DFT results

L10 NiFe in P4/mmm, +1.5% biaxial strain in the (100) plane by DFT-PBEsol => average volume per atom 11.0 Å³ per atom [measured: unstrained NiFe (P4/mmm): volume = 11.49 Å³/atom (diffraction)]